Formula; Symmetry; System; Theory; Remark; Volume per atom [Å^3/atom]; lab value
WMo3N2; Imm2; -; DFT (PBEsol); -; 12; -
GaInZnTe₄; C2, monoclinic; +3% (001) biaxial strain; DFT (PBEsol); -; 33; -
TlCuO₂; P6₃/mmc, hexagonal; -; DFT (PBEsol); -; 16; -
SnVS₂Se₂; P3m1, trigonal; -1.6% (0001) biaxial strain; DFT-LDA; -; 20; -
GaBAs₂; P3m1, trigonal; -; PET-OMAD-S (machine-learned potential); -; 18; -
TaMoS₄; P6̄m2, hexagonal; at 1 GPa; PBE+D3(BJ); -; 18; -
HfVN2; P-3m1; -; PET-OMat-S (machine-learned potential); -; 11; -
ordered Ge₀.₁₂₅Si₀.₈₇₅; Amm2, orthorhombic; +1% (100) biaxial strain; Tersoff (force field); -; 21; -
NiSi; Pmmn; at 4 GPa; MACE-MPA-0 (machine-learned potential); doubtful: it relaxed to a cell whose proportions differ from the given one's by over 8%; 11; NiSi (Pnma) at ambient pressure: volume = 12.09 Å³/atom (diffraction)
Ti; Im-3m; -; DFT (PBEsol); -; 17; volume = 17.68 Å³/atom (298 K, diffraction)
GeSiO4; C2; -; rigid-ion Morse (force field); -; 18; -
alpha-Sn; Fd3̄m, cubic; -; rVV10; -; 38; volume = 34.19 Å³/atom (diffraction)